Calculated properties

| compound | symmetry | case | experimental value | functional | atomic volume [Å³ per atom] |
|---|---|---|---|---|---|
| hexagonal ZnSn$_{2}$N | P6$_{3}$/mmc | - | - | MS0 | 17.6 |
| chalcopyrite MgSiP$_{2}$ | - | uniaxial strain ε = -0.5% along [100] | unstrained MgSiP2 (I-42d): volume = 20.65 Å³/atom (diffraction) | r²SCAN | 20.8 |